| crystal | space group | system | functional | remark | result | experiment |
|---|---|---|---|---|---|---|
| KAg2BN2 | I4/mmm, tetragonal | - | PET-OMAD-S (machine-learned potential) | - | volume 14.5 Å³/atom | - |
| Ga3AlN3Sb | P3m1 | - | LDA | - | formation energy -0.51 eV/atom | - |
| 2H-WSSe | - | - | r²SCAN+rVV10 | - | formation energy -0.78 eV/atom | - |
| InPb2N | P63/mmc, hexagonal | - | GGA-PBE | - | formation energy 0.39 eV/atom | - |
| Li2NbBiO6 | R-3 | -1% biaxial strain in the (11-20) plane | GGA-PBEsol | - | energy relative to the unstrained cell 1.863 meV/atom; mean in-plane stress, positive in tension -2.690 GPa | - |
| HgSnS2 | P-6m2, hexagonal | - | GGA-PBE | - | density of states within about 0.2 eV of the Fermi level 0.171 states/eV per atom | - |
| Fe | Fm-3m | - | RPBE | doubtful | elastic constant C44 229.8 GPa; Poisson's ratio (Hill average) 0.245; longitudinal speed of sound in a polycrystal 7.388 km/s; transverse speed of sound in a polycrystal 4.292 km/s; elastic Debye temperature 648.7 K | Fe (Im-3m): Poisson's ratio = 0.293 (293 K, soft), longitudinal speed of sound = 5.95 km/s (293 K); Fe (phase not stated): transverse speed of sound = 3.24 km/s (Armco iron (commercially pure)); Fe (α (bcc), Im-3m): Debye temperature = 470 K (ferromagnetic) |
| nickel dichloride | - | two-dimensional crystal | revPBE | - | largest spin moment on one atom 1.483 μB | - |
| InVC2 | P3m1, trigonal | +1% strain applied along the [0001] axis | GGA-PBEsol | doubtful | density of states within about 0.2 eV of the Fermi level 0.352 states/eV per atom | - |
| cubic SnHfO3 | - | - | PBE+U | - | elastic constant C44 65.00 GPa; Poisson's ratio (Hill average) 0.288; longitudinal speed of sound in a polycrystal 5.858 km/s; transverse speed of sound in a polycrystal 3.197 km/s; elastic Debye temperature 438.8 K | - |
| NaPt3Al | P6/mmm, hexagonal | +2% strain applied along the [0001] axis | PET-OMAD-S (machine-learned potential) | - | volume 17.0 Å³/atom | - |
| Mo3Nb2Cr3N8 | Pm, monoclinic | - | MACE-MPA-0 (machine-learned potential) | not the ground state; doubtful: it relaxed to a cell whose proportions differ from the given one's by over 8%; without LO-TO splitting | highest zone-center phonon frequency 574 cm-1 | - |
| zinc-blende cadmium telluride | - | (111) in-plane biaxial strain of +3% | GGA-PBEsol | - | lattice constant a 6.550 Å; density 5.684 g/cm³; mean distance to the nearest neighbour 2.811 Å; shortest distance from Te to its first shell of neighbours 2.811 Å; longest distance from Te to its first shell of neighbours 2.846 Å; strain normal to the (111) plane -2.384 % | unstrained CdTe (F-43m): a = 6.481 Å, density = 5.85 g/cm³ (polycrystal, hot-pressed) |
| TaNbCN | Cm, monoclinic | - | GGA-PBE | - | density of states within about 0.2 eV of the Fermi level 0.526 states/eV per atom; mean Fermi velocity 3.342 10⁵ m/s | - |
| Ga2O3 | P-3m1 | - | HSE06@PBE | - | theoretical smallest direct gap 3.973 eV | Ga2O3 (β, C2/m): smallest direct gap = 4.9 eV (ARPES) |
| CaVAsO6 | Cm | - | r²SCAN | - | mean distance from the Ca site to its 6 nearest neighbours 2.358 Å | - |